Computed values

* C4H2N4S4 (C2/c), at 3 GPa: LDA volume per atom 12 Å³ per atom [experiment: C4H2N4S4 (C2/c) at ambient pressure: volume 15.05 Å³/atom (291 K, diffraction)]